{"compound": "trigonal HfMoO4(TeO3)", "space_group": "P3m1", "system": "compare: mixture", "method": "GGA-PBEsol", "volume in PBEsol [Å³ per atom]": 15.11, "formation energy in PBEsol [eV per atom]": -2.103}
{"compound": "Bi2O3", "space_group": "Iba2", "system": "compare: structure", "experimental value": "Bi2O3 (P-421c): volume 16.88 Å³/atom (diffraction); Bi2O3 (P21/c): formation enthalpy -573.9 kJ/mol", "method": "GGA-PBEsol", "volume in PBEsol [Å³ per atom]": 17.35, "formation energy in PBEsol [eV per atom]": -1.221}